First-principles data

| crystal | space group | case | experiment | method | remark | result |
|---|---|---|---|---|---|---|
| orthorhombic Al2 In1 P3 (010) surface | Imm2, no. 44 | d_slab = 5.9 Å | - | r2SCAN meta-GGA | - | electron affinity 5.16 eV |
| tetragonal GeS2 | I-42d | (110) surface, 5.9 Å film | - | HSE06@PBE | - | ionization energy 7.35 eV |
| rhombohedral Al4 As3 Ga1 Sb2 (11-20) surface | R3m, no. 160 | d_slab = 4.2 Å | - | DFT (PBE) | - | electron affinity 3.68 eV |
| monoclinic Sb2 Se1 Sn2 Te4 | Cm, no. 8 | - | - | r2SCAN meta-GGA | - | formation energy -0.18 eV/atom |
| cubic Al1 Au1 La1 Mg1 (110) surface | F-43m, no. 216 | d_slab = 7.6 Å | - | DFT (PBE) | - | work function 3.52 eV |
| tetragonal hafnium dioxide (100) surface | - | d_slab = 5.3 Å | - | LAK | - | ionization energy 4.94 eV |
| trigonal Ca2 F6 Pb1 (10-10) surface | P-3m1, no. 164 | d_slab = 10.4 Å | - | DFT (PBE) | - | surface energy 0.51 J/m2 |
| LaYH6O6 | P-6 | - | - | WC | doubtful: it includes the strain energy of another functional's geometry | energy of mixing from LaH3O3 and YH3O3 in the P63/m structure 11.62 meV/atom |
| InAlP2 | Pmc21 | (010) surface, 13.8 Å film | - | r2SCAN meta-GGA | - | electron affinity 3.81 eV |
| trigonal N4 Nb2 Ta1 Ti1 | P3m1, no. 156 | Bi substitutional on Ta (BiTa), 1 out of 4 | - | DFT-LDA | doubtful: it includes the strain energy of another functional's geometry | substitution energy 7.35 eV |
| B4N3P | R-3m | sheet, 3 layers | - | DFT-LDA | - | theoretical smallest direct gap 2.825 eV |
| C15 HfFe2 | - | Pt substitutional on Fe (PtFe), 1 out of 16 | - | DFT (PBE) | - | lattice constant a 7.031 Å; mean distance from the doped site to its 6 nearest neighbours 2.566 Å; change in volume per atom 1.674 % |
| rhombohedral In5 P3 Sb2 (11-20) surface | R3m, no. 160 | d_slab = 8.7 Å | - | DFT (PBE) | doubtful: it includes the strain energy of another functional's geometry | surface energy 0.36 J/m2 |
| chalcopyrite lithium indium telluride | I-42d, no. 122 | Ni substitutional on Li (NiLi), 1 out of 8 | - | r2SCAN+rVV10 | - | net spin moment of the cell 1 μB; largest spin moment on one atom 0.826 μB |
| rhombohedral SrSi2 (strontium disilicide) | R-3m, no. 166 | neutral Sr-site vacancy (VSr), 36-atom supercell | - | DFT (PBEsol) | - | density of states within about 0.4 eV of the Fermi level 0.221 states/eV per atom |
| monoclinic Al1 Au1 (010) surface | P21/m, no. 11 | d_slab = 3.5 Å | - | DFT-LDA | doubtful | density of states within about 0.4 eV of the Fermi level 0.420 states/eV per atom |
| Re | P63/mmc | (0001) surface, 4.5 Å film | - | SevenNet-0 (machine-learned potential) | - | surface energy 1.64 J/m2 |
| MnBi2Te4 | R-3m | - | - | DFT-LDA | doubtful: the gap is so narrow that the bands may be inverted | hole mass (harmonic mean over directions) 0.064 m_e |
| orthorhombic C1 Ge1 Si2 (100) surface | Pmn21, no. 31 | d_slab = 5.0 Å | - | DFT (PBE) | - | surface energy 0.91 J/m2 |
| trigonal Al1 Ga2 Sb3 | P3m1, no. 156 | neutral native Ga interstitial (Ga_i), 24-atom supercell, elemental reference states | - | PBE+D3 | doubtful: it includes the strain energy of another functional's geometry | formation energy 1.21 eV |
| orthorhombic CuSbS2 (copper antimony disulfide) | Pmn21, no. 31 | (100) face, d_slab = 5.8 Å | - | PET-MAD-S 1.6 (machine-learned potential) | - | surface energy 0.37 J/m2 |
| tetragonal Al (aluminum) | I4/mmm, no. 139 | - | - | DFT-LDA | - | density of states within about 0.4 eV of the Fermi level 0.379 states/eV per atom |
| trigonal K3 O2 S1 | P3, no. 143 | - | - | PBE+D2 | doubtful: it includes the strain energy of another functional's geometry | energy of mixing from KS and KO in the P-62m structure -29.35 meV/atom |
| orthorhombic Al1 N5 Sc4 | Immm, no. 71 | - | - | HSE03 | - | theoretical smallest direct gap 1.645 eV |
| CuAu-ordered InGaP2 | - | neutral P-on-Ga antisite defect (PGa), 32-atom supercell | undoped InGaP2 (phase not stated): band gap 1.86 eV (lattice-matched to GaAs; varies with ordering) | HSE06@PBE | - | theoretical widest gap near the Fermi level 0.573 eV; theoretical gap between filled and empty levels 0.415 eV |
| monoclinic Al2 As1 N1 (010) surface | Cm, no. 8 | d_slab = 8.9 Å | - | DFT (PBEsol) | - | surface energy 0.52 J/m2 |
| rhombohedral Mg1 Sb2 Sn1 (11-20) surface | R3m, no. 160 | d_slab = 6.9 Å | - | DFT (PBEsol) | - | surface energy 0.45 J/m2 |
| rhombohedral Pb2 S1 Se1 | R-3m, no. 166 | neutral H in an interstitial position (H_i), biaxial ε∥ = +1.5% in (0001) ({111} in cubic indices), 28 atoms/cell, μi from the pure elements | - | r2SCAN meta-GGA | doubtful: it includes the strain energy of another functional's geometry | formation energy 1.00 eV |
| tetragonal Al1 Ga4 N5 | I-4, no. 82 | - | Al0.2Ga0.8N (alloy, P63mc): band gap 3.81 eV (film, photoluminescence peak) | DFT (PBEsol) | - | theoretical smallest direct gap 2.184 eV |
| triclinic Cd3 Hg5 Te10 Zn2 | P1, no. 1 | - | - | DFT (PBEsol) | - | volume 33.1 Å³/atom |
| rhombohedral Cd2 Ge1 O6 Sn1 | R3, no. 146 | Al substitutional on Ge (AlGe), 1 out of 4 | - | DFT (PBEsol) | doubtful | substitution energy -1.64 eV |
| monoclinic Bi7 In1 Li1 Sb1 Te14 | Pm, no. 6 | - | - | MACE-MPA-0+D3(BJ) (machine-learned potential) | - | volume 32.3 Å³/atom |